Benchmark for NaCaVO4 (Cmcm)

Static dielectric constant
- calculated, PBEsol: 13.2
- calculated, r2SCAN: 12.9
- lab: 9.9 (polycrystal, 94.6% dense, Hakki-Coleman resonator)

Volume
- calculated, PBE+U: 14.45 Å³/atom
- calculated, r2SCAN+rVV10: 13.67 Å³/atom
- calculated, PBEsol: 13.74 Å³/atom
- calculated, r2SCAN: 13.84 Å³/atom
- lab: 13.80 Å³/atom (diffraction)